delafossite CuCoO2 [R-3m] by r²SCAN+U+rVV10 => ΔEf -1.0 eV/atom
IrSbS3 [Pnma], temperature: 600, bands: hse06, carriers: electrons, doping: 19 by AMSET without the carriers' screening of phonons (r²SCAN's bands fitted to HSE06's, with spin-orbit coupling) => AMSET-calculated electron mobility μe at 600 K 14 cm²/Vs, second-best-axis μn at 600 K computed with AMSET 17 cm²/Vs, fraction of electron scattering due to polar phonons in the pure crystal at 600 K 94 %, polar optical phonon scattering rate of electrons in the pure crystal at 600 K 142.4 per ps, electron mobility at n = 10¹⁹ cm⁻³ and 600 K (AMSET) 13 cm²/Vs, electrical conductivity at an electron concentration of 10¹⁹ cm⁻³ and 600 K (AMSET) 21 S/cm
Fe₃CoSi₄ [P3], double counting: fixed, bands: r2scan, kelvin: 600 by r²SCAN+DMFT at 600 K with a fixed double counting, paramagnetic, with an assumed rate for phonons => DMFT-calculated specific electrical resistance at 600 K 411 micro-ohm cm
Cs₃AgAl₄O₈ [P1̄] by G0W0@r²SCAN (with r²SCAN's spin-orbit coupling added) => calculated smallest direct gap from G0W0 with spin-orbit coupling 5.71 eV, calculated energy of the minimum direct gap above Eg in G₀W₀ with SO coupling 0.12 eV
NaCuSb₂ [Pna2₁], temperature: 300 by r2SCAN meta-GGA => lattice thermal conductivity κL in the c direction at 300 K from the phonon BTE with the r2SCAN functional 1.21 W/mK
K₂ZnV₂O₇ [C2/c] by r²SCAN+U => crystal density 3.00 g/cc, E_compound − E_competing phases 11 meV per atom
V₂Mo₂O₁₁ [C2] by r²SCAN+U => volume 13 Å³ per atom
AlTaO₄ [Cmmm] by r2SCAN meta-GGA => ΔEf -3.2 eV/atom
TaSbN₂ [R3̄m] by r²SCAN+rVV10 => bulk modulus B 161 GPa
columbite TiO₂ by r²SCANh => calculated Eg (direct) 3.98 eV, crystal density 4.37 g/cc, E_compound − E_competing phases 9 meV per atom; vs measured: density = 4.33 g/cm³ (columbite TiO2-II); TiO2 (anatase, I41/amd): smallest direct gap = 3.98 eV (experiment quoted from earlier work)
TaNb₂Mo₃ [P3̄m1], (022̄1) surface plane by r2SCAN meta-GGA => work function 3.8 eV
Cs2RbTa3O6(BO3)2 [Cm] by PBE0 => calculated Eg (direct) 5.33 eV, calculated band gap with SOC 5.10 eV, crystal density 6.70 g/cc